First-principles data

Task: estimate the optB88-vdW result for In₆TeSSe₄ [Cm] (-2.4% (001) biaxial strain).
Answer: computed minimum direct band gap 1.051 eV

Task: estimate the PW91 result for Ta₃W₄Ag [Pm].
Answer: computed band gap Eg 0.0 eV

Task: estimate the PET-MAD-S 1.6 (machine-learned potential) result for selenium monosulfide (SeS) [C2] (C2 site ordering, fraction of unlike pairs = 33%) (remark: doubtful: it includes the strain energy of another functional's geometry).
Answer: energy relative to the C2 ordering with 100% unlike pairs -26.39 meV per atom

Task: estimate the MACE-MPA-0 (machine-learned potential) result for B2 RuAl [Pm-3m] (+2.4% biaxial strain in the (001) plane, other dimensions held).
Answer: wavenumber of the lowest-lying optical phonon at the Brillouin zone centre (negative if imaginary) 253.3 1/cm

Task: estimate the DFT-PBE result for SnGe₅ [P3m1] (under an applied pressure of 6 GPa).
Answer: density of states within about 0.2 eV of the Fermi energy 0.039 states/eV per atom

Q: What does DFT-r2SCAN give for KNiN3O9 [P-6c2]?
A: The net spin moment is 0.0 μB/atom.

Task: estimate the MS2 result for Zr₃As [P6₃/mmc] (remark: doubtful: it includes the strain energy of another functional's geometry).
Answer: enthalpy of formation -0.4 eV atom⁻¹

Task: estimate the WC result for NiVAs2 [Pmn21] (+1.6% uniaxial strain along [100]).
Answer: density of states within about 0.2 eV of the Fermi energy 0.602 states/eV per atom, spin polarisation in the vicinity of the Fermi level -37.69 % and maximum atom-resolved spin moment 0.757 Bohr magnetons

Task: estimate the DFT (LDA) result for manganese sulfide (MnS) [R-3m].
Answer: atomic volume 15 Å^3/atom
As measured, MnS (F-43m) has a volume of 21.95 Å³/atom (diffraction).

Q: What does DFT-PBE give for Cd₃Zn₃TeS₂Se₃ [P31m]?
A: The harmonic mean of the directional hole effective masses is 0.251 m0, the GH is 19.46 GPa, the aggregate Young's modulus Y (VRH) is 51.63 GPa, the elastic constant C11 is 74.46 GPa and the elastic constant C12 is 37.90 GPa.

Q: What does DFT-PBE give for Co₄SnP₈ [I4₁/a]?
A: The atomic volume is 15 Å^3/atom.

Task: estimate the DFT-PBEsol result for sodium germanate (Na₂GeO₃) [Cmc2₁].
Answer: computed band gap Eg 3.0 eV

Q: What does DFT-PBE give for LiInC₁₂ [P6/mmm] (remark: doubtful)?
A: The D_calc is 2.271 g cm⁻³, the nearest-neighbor distance averaged over all atoms is 1.702 Å, the lattice constant c is 12.19 Å and the average distance from the In site to its 18 nearest neighbors is 4.385 Å.

Task: estimate the PBE+D3(BJ) result for ordered W₀.₅Mo₀.₅Se₂ [Pmma] (+2% (100) biaxial strain).
Answer: strain-induced change in total energy 10.32 meV per atom and mean in-plane stress σ∥ (positive = tensile) 4.220 GPa

Q: What does PET-MAD-S 1.6 (machine-learned potential) give for ThZn₂ [P6/mmm] (under +2.4% shear between [1-100] and [11-20]) (remark: without LO-TO splitting)?
A: The highest optical phonon frequency at Γ is 177 1/cm.

Q: What does EAM (force field) give for Ti₃Cu₂Al₂ [I4mm]?
A: The atomic volume is 16 Å^3/atom.

Q: What does DFT-PBE give for Pt₃In₃Sn₂ [Pmm2] (remark: doubtful: the k-mesh, or the interpolation on it, may be too coarse)?
A: The distance from In to its farthest first-shell neighbor is 3.210 Å.

Q: What does HSE06@PBE give for beta-gallium(II) sulfide [P6₃/mmc] (-1.5% (0001) biaxial strain)?
A: The computed minimum direct band gap is 2.951 eV.
In experiments on unstrained GaS (P63/mmc), the smallest direct gap is 3.05 eV.

Q: What does DFT-PBE give for InCu₃O₂ [R-3m] (under an applied pressure of 5 GPa)?
A: The computed band gap Eg is 0.0 eV.

Q: What does rev-vdW-DF2 give for FeNiCl₄ [C2/m] (-1.6% axial strain in the [010] direction)?
A: The a-axis length is 11.66 Å, the lattice parameter b is 3.414 Å, the lattice constant c is 6.088 Å, the D_calc is 3.565 g cm⁻³, the nearest-neighbor distance averaged over all atoms is 2.405 Å and the shortest Cl–neighbor distance in the first coordination shell is 2.390 Å.

Q: What does EAM (force field) give for Fe₅Co₃Ni₂ [P4/mmm] (remark: doubtful: it relaxed to a cell whose proportions differ from the given one's by over 8%)?
A: The atomic volume is 11 Å^3/atom.

Task: estimate the DFT-PBEsol result for wurtzite beryllium oxide [P6₃mc] ([11-20] axis strained by +3%, remaining dimensions unchanged).
Answer: computed band gap Eg 7.1 eV
Measurements on unstrained BeO (wurtzite, P63mc) find a band gap of 10.6 eV.

Q: What does HSE03 give for SnTiO₄ [P-3m1]?
A: The computed minimum direct band gap is 3.862 eV.

Q: What does PBE+D3 give for Pb3C2Ge [Imm2]?
A: The density of states within about 0.2 eV of the Fermi energy is 0.158 states/eV per atom, the GH is 31.45 GPa and the aggregate Young's modulus Y (VRH) is 79.89 GPa.